First-principles data

crystal & space group & case & method & remark & result & observed \\
\hline
graţianite (MnBi$_2$S$_4$) & - & FM spin arrangement & r2SCAN & - & ΔE$_f$ -0.63 eV atom⁻¹ & - \\
HfSiC$_2$ & R3m, No. 160 & - & r2SCAN & - & V/N 13.1 Å^3/atom & - \\
MoSn$_4$S$_{10}$ & P$\bar{3}$m1, No. 164 & - & HSE06 & - & electronic density of states near the Fermi level (within about 0.4 eV) 0.098 states/eV per atom & - \\
Hf$_3$B$_4$ & Immm, No. 71 & - & HSE06 & - & calculated band gap E$_g$ 0.00 eV & - \\
Ga$_6$N$_2$P$_3$As & P3m1, No. 156 & [1$\bar{1}$00], [0001] shear strain component = +1.5% & r2SCAN & - & mean nearest-neighbour distance 2.175 angstrom; minimum first-shell coordination distance d$_{min}$ of P 2.287 angstrom; longest P bond length in the first coordination shell 2.353 angstrom & - \\
W$_3$NbS$_6$Te$_2$ & Imm2, No. 44 & - & rVV10 & - & ΔE$_f$ -0.73 eV atom⁻¹ & - \\
NbFe$_2$Co$_8$ & C2/m, No. 12 & [010], [100] shear strain component = +1.8% & HSE06 & - & calculated band gap E$_g$ 0.00 eV & - \\
YGa$_2$ & I4$_1$/amd, No. 141 & - & LDA & - & V/N 19.7 Å^3/atom & YGa2 (P6/mmm): volume 21.10 Å³/atom (diffraction) \\
Ir2Pd2CoNi3Si4 & Fmm2 & - & HSE06 & - & calculated band gap E$_g$ 0.00 eV & - \\
TaNb$_3$Pd$_2$Si$_4$ & Cm, No. 8 & - & r²SCAN+rVV10 & doubtful: it includes the strain energy of another functional's geometry & ΔE$_f$ -0.69 eV atom⁻¹ & - \\
fluorite-type AuIn$_2$ & - & biaxially strained by -1.5% in the (110) plane & PBEsol & - & V/N 23.1 Å^3/atom & unstrained AuIn2 (Fm-3m): volume 22.91 Å³/atom (diffraction) \\
Ga$_2$GeO$_5$ & Pnnm, No. 58 & at 10 GPa & PET-OMAD-S (machine-learned potential) & - & V/N 11.5 Å^3/atom & - \\